HgSi2O5 [P21/c] by DFT (r2SCAN) => volume 16 Å³ per atom
Ba3Pb2Be4Ti4O17 [C2] by DFT (r2SCAN) => volume 12 Å³ per atom
Hf3NdS6 [Cmcm] by r²SCAN+rVV10 => volume 22 Å³ per atom
As2Te2Se [R-3m] by r²SCAN+D4 => volume 27 Å³ per atom
Al2Ti3O [P4132] by DFT (r2SCAN) => volume 14 Å³ per atom
Ni2GaAl2 [P-3m1] by DFT (r2SCAN) => volume 14 Å³ per atom
SnLu2N [P63/mmc] by DFT (PBEsol) => volume 18 Å³ per atom
TaScBe2O6 [R-3] by DFT (r2SCAN) => volume 10 Å³ per atom
TiTeSe2O8 [C2/c] by r²SCAN+rVV10 => volume 14 Å³ per atom
layered LiCoO2 [R-3m] by r²SCAN+U+rVV10 => volume 8 Å³ per atom [experiment: volume 8.04 Å³/atom (298 K, diffraction)]
La2Y5Ac4ScO18 [P21/c] by DFT (r2SCAN) => volume 15 Å³ per atom
ScCuS2 [P3m1] by r²SCANh => volume 18 Å³ per atom [experiment: volume 18.40 Å³/atom (diffraction)]
NiFe3 [R-3m] by DFT (r2SCAN) => volume 11 Å³ per atom
InMg2 [P-62m] by DFT (r2SCAN) => volume 23 Å³ per atom
AcBi2 [P-1] by r²SCAN+rVV10 => volume 36 Å³ per atom
Re3CN [R-3m] by DFT (r2SCAN) => volume 11 Å³ per atom